Simulation summary

With optB88-vdW, we obtain for CaYSeS [R3m] a DOS near EF (about ±0.2 eV) of 0.366 states/eV per atom and an average vF of 5.934 10⁵ m/s. With LDA, we obtain for TiCoSi [#189] (+1.2% [112̄0] uniaxial strain) a cell volume per atom of 12.3 A^3/atom. Calculations on magnesia (MgO) [#156] (applied [11̄00]–[112̄0] shear of +3.6%) with HSE yield a calculated band gap of 5.21 eV. Experiment gives unstrained MgO (Fm-3m) a band gap of 7.7 eV (direct, optical). Calculations on Ta2PtAg3 [R-3m] with GGA-PBEsol yield a lowest ω_opt(Γ) (< 0 if imaginary) of -58.12 cm⁻¹. With MACE-MPA-0 (machine-learned potential), we obtain for Mo2CrMn3 [R-3m] (remark: without LO-TO splitting) a highest Γ-point phonon frequency of 253 cm⁻¹. Calculations on ordered Cd₀.₆Hg₀.₄Te [#119] with HSE yield a calculated band gap of 0.78 eV. Calculations on CuAg [#227] with EAM (force field) yield a lowest ω_opt(Γ) (< 0 if imaginary) of 64.95 cm⁻¹. With r²SCAN, we obtain for YZr2N3 [I4/mmm] (+1% biaxial strain in the (001) plane, other dimensions held) a DOS near EF (about ±0.2 eV) of 0.269 states/eV per atom, a strain energy of 4.449 meV atom⁻¹ and an average of the two in-plane principal stresses (tension taken as positive) of 5.389 GPa. With LDA+SOC, we obtain for β-HgS [F-43m] (+3% biaxial strain in the (001) plane, other dimensions held) a lowest ω_opt(Γ) (< 0 if imaginary) of 150.0 cm⁻¹. With PBE0, we obtain for ordered InP₀.₆As₀.₄ [#119] a calculated band gap of 1.36 eV. As measured, InP0.6As0.4 (alloy, F-43m) has a band gap of 0.93 eV (film, 4 K, photoluminescence). Calculations on 8H-zinc(II) sulfide [#186] with MACE-MPA-0 (machine-learned potential) yield a lowest ω_opt(Γ) (< 0 if imaginary) of 32.25 cm⁻¹. Calculations on MgCu4Tl [F-43m] with WC (remark: without LO-TO splitting) yield a highest Γ-point phonon frequency of 321 cm⁻¹. With HSE, we obtain for NaGaAs [C2/m] (-2% biaxial strain in the (001) plane) a cell volume per atom of 22.9 A^3/atom. With PBEsol+DMFT, we obtain for Mn₄CN [#43] a largest long-lived d-shell local moment in the paramagnetic state of 2.434 μB and a largest equal-time local magnetic moment of any d shell of 2.984 μB. With GGA-PBEsol, we obtain for ordered InTe₀.₅S₂.₅ [#1] a ΔEf of -0.28 eV per atom. Calculations on Cd₂Al₂S₂Se₃ [#164] with PBEsol+D3(BJ) yield a mh* (harmonic average over directions) of 0.425 m₀, a VRH shear modulus G of 22.34 GPa, a VRH-averaged elastic modulus E of 58.46 GPa, a C11 of 96.21 GPa and a C12 of 43.70 GPa.